Calculations on Pb3CdSe4 (P4/mmm) with MACE-MPA-0 (machine-learned potential) yield an average volume per atom of 28.6 Å^3/atom.
Calculations on PtSSe (P3m1) ((0001)-plane biaxial strain: -3%) with rev-vdW-DF2 yield an average volume per atom of 19.6 Å^3/atom.
Calculations on Pt2Al3 (P-3m1) (-1.2% [0001] uniaxial strain) with DFT (LDA) yield an average volume per atom of 15.5 Å^3/atom.
Calculations on ErPdAs2 (P4/nmm) with PET-OMat-S (machine-learned potential) (remark: not the ground state) yield an average volume per atom of 19.4 Å^3/atom.
With HSE06+D3, we obtain for C6H3Cl3 (C2/c) (1 GPa) an average volume per atom of 13.8 Å^3/atom.
With DFT-r2SCAN, we obtain for GaAl2P3 (Cc) an average volume per atom of 20.4 Å^3/atom.
Calculations on NbIr (P4/mmm) with DFT-r2SCAN yield an average volume per atom of 15.9 Å^3/atom. When NbIr (P4/mmm) is measured, the volume is 15.66 Å³/atom (diffraction).
Calculations on RbLi2CrO4 (I-42m) (magnetic moments reversed on every other (101) plane) with DFT-r2SCAN yield an average volume per atom of 13.2 Å^3/atom.